Computed values

At the HSE12 level, a neutral Zn-on-Ni antisite (site 1 of 2) in TaNi<sub>6</sub>Zn (P-6m2) (24-atom supercell) (remark: doubtful: the average over energy may be far from the value at the Fermi level itself, and can even change the other way) shows an average DOS within approximately ±0.4 eV of the Fermi level of 0.273 states/eV per atom.
At the TASK level, Ba<sub>3</sub>Cu<sub>3</sub>Si<sub>2</sub> (R-3m) shows an average DOS within approximately ±0.4 eV of the Fermi level of 0.351 states/eV per atom.
At the PBEsol level, Mo substituting for Nb in NbMnFeAl (F-43m) (substitution level 1/8) shows an average DOS within approximately ±0.4 eV of the Fermi level of 0.916 states/eV per atom, a spin polarization near E<sub>F</sub> of -47.31 %, a net magnetic moment of the simulation cell (spin only) of 6.621 μB and a max. atomic spin moment m<sub>s</sub> of 0.691 μB.
According to r2SCAN+D3(BJ)-ATM, Ta<sub>3</sub>Ru<sub>4</sub>Cu (Pmmm) has an average DOS within approximately ±0.4 eV of the Fermi level of 0.385 states/eV per atom.
According to r2SCAN+rVV10, CaCr<sub>2</sub>B<sub>6</sub> (Immm) has an average DOS within approximately ±0.4 eV of the Fermi level of 0.413 states/eV per atom.
At the r2SCAN level, a neutral vacancy on the Ni sublattice (next to 11 Al and 1 Ni) in Ni<sub>3</sub>Al<sub>8</sub> (C2/m) (33-atom supercell) shows an average DOS within approximately ±0.4 eV of the Fermi level of 0.447 states/eV per atom.
At the HSE06 level, WV2O6 (P42/mnm) shows an average DOS within approximately ±0.4 eV of the Fermi level of 0.001 states/eV per atom and a max. atomic spin moment m<sub>s</sub> of 1.627 μB. In the lab, it shows an ordered moment of 0.9 μB (for V, neutron powder diffraction).
According to HSE06, neutral N at an interstitial site in Ta<sub>8</sub>Mo (I4/mmm) (27-atom supercell) (remark: doubtful) has an average DOS within approximately ±0.4 eV of the Fermi level of 0.840 states/eV per atom.
According to SCAN+rVV10, YPd6Sb4 (P-6m2) has an average DOS within approximately ±0.4 eV of the Fermi level of 0.422 states/eV per atom.
At the r2SCAN level, Ti substituting for Hf in HfRuNiZn (Pmmm) (25% Ti-doped) shows an average DOS within approximately ±0.4 eV of the Fermi level of 0.265 states/eV per atom.
According to PBEsol, Ti substituting for Hf in Be<sub>2</sub>Hf (P6/mmm) (substitution level 1/12) has an average DOS within approximately ±0.4 eV of the Fermi level of 0.588 states/eV per atom.
At the LDA level, Au substituting for Ir in A15 Ti<sub>3</sub>Ir (substitution level 1/8) shows an average DOS within approximately ±0.4 eV of the Fermi level of 1.350 states/eV per atom.
At the HSE06 level, a neutral W-on-Mo antisite in TaVW<sub>4</sub>Mo<sub>2</sub> (P-4m2) (32-atom supercell) shows an average DOS within approximately ±0.4 eV of the Fermi level of 0.361 states/eV per atom.
According to LDA+U, Cd substituting for Cu in infinite-layer CaCuO<sub>2</sub> (25% Cd-doped) has an average DOS within approximately ±0.4 eV of the Fermi level of 0.139 states/eV per atom.
According to HSE06, TiIrGe (Pnma) has an average DOS within approximately ±0.4 eV of the Fermi level of 0.521 states/eV per atom.
According to r2SCAN, Zr<sub>2</sub>TaGe<sub>2</sub> (P4/mbm) has an average DOS within approximately ±0.4 eV of the Fermi level of 0.443 states/eV per atom.